First-principles data

Formula & Space group & Case & Theory & Remark & Result & experiment \\
\hline
cubic Pd$_7$Au & Fm-3m, cubic & cobalt substitutional on palladium (next to 2 Au and 10 Pd), 14.3% Co & HSE06 & doubtful & spin polarisation in the vicinity of the Fermi level -51.30 %; net spin magnetization integrated over the cell 4.254 Bohr magnetons & - \\
hexagonal Ni$_3$Ge & P6$_3$/mmc, hexagonal & neutral vacant nickel site, 24-atom cell, Ni-rich & PBEsol & - & formation energy E$_f$ 1.02 eV & - \\
cubic Ca$_6$Sn$_2$NF & Fm-3m, cubic & - & HSE06 & - & formation enthalpy -1.32 eV/atom & - \\
tetragonal Cs$_2$TeCl$_4$Br$_2$(101) surface & I4/mmm, tetragonal & 12.2 Å film & rSCAN & doubtful: it includes the strain energy of another functional's geometry & surface energy per unit area 0.07 J/m² & - \\
Co$_3$PtNi$_2$ & - & film, in (001) orientation,, about 10 Å thick & PBEsol & - & net spin moment 1.20 μ_B/atom & - \\
TaV2Fe3 & P4/mmm & (101) surface, 10.7 Å film & mBEEF & doubtful: it includes the strain energy of another functional's geometry & surface energy per unit area 3.06 J/m² & - \\
triclinic ordered In$_{0.5}$Al$_{0.5}$Se(110) surface & P-1, triclinic & 14.1 Å film & PBEsol & - & mean nearest-neighbour distance 2.527 Å; z$_{max}$ − z$_{min}$ of the slab's atomic positions 13.08 Å; shortest interatomic distance 2.270 Å & - \\
tetragonal Y$_5$Bi$_4$S & I4/m, tetragonal & - & r2SCAN & - & volume per atom 29.5 Å³/atom & - \\
tetragonal MnAg$_3$Se$_4$(100) surface & I-42m, tetragonal & 5.8 Å film & HSE06 & - & net spin moment 0.25 μ_B/atom & - \\
Zr$_3$Ti$_2$Zn & - & film, in (110) orientation,, about 9 Å thick & PBEsol & - & vacuum work function 3.95 eV & - \\
orthorhombic LaYNi$_2$Ge$_4$(110) surface & Amm2, orthorhombic & 4.4 Å film & r²SCAN+rVV10 & - & vacuum work function 3.81 eV & - \\
CsRbPdS2 & Imm2 & (010) surface, 11.0 Å film & PET-MAD-S 1.6 (machine-learned potential) & - & surface energy per unit area 0.52 J/m² & - \\
orthorhombic TaB & Cmcm, orthorhombic & - & r2SCAN & - & lattice constant a 3.278 Å; lattice constant b 8.690 Å; c lattice constant 3.153 Å & a = 3.276, b = 8.669, c = 3.157 Å (diffraction, on the paper's own axes) \\
Ba3NbFe2O9 & P-3m1 & - & r²SCAN+rVV10 & doubtful: the average over energy may be far from the value at the Fermi level itself, and can even change the other way & density of electronic states g(E) within roughly 0.4 eV on either side of the Fermi level 0.152 states/eV per atom; spin polarisation in the vicinity of the Fermi level 38.39 % & - \\
orthorhombic ordered ZnS$_{0.25}$Te$_{0.75}$ & Amm2, orthorhombic & neutral native tellurium interstitial, 32-atom cell & PBEsol+D3 & - & theoretical widest gap in the density of states around E$_F$ 1.041 eV; theoretical occupied-unoccupied gap 1.041 eV & - \\
tetragonal MnFeCoPd & P4mm, tetragonal & neutral iron-on-manganese antisite defect, 32-atom cell & PBEsol & - & average outward relaxation of the first-neighbor shell around the defect 0.000 Å; largest displacement of a host atom 0.012 Å & - \\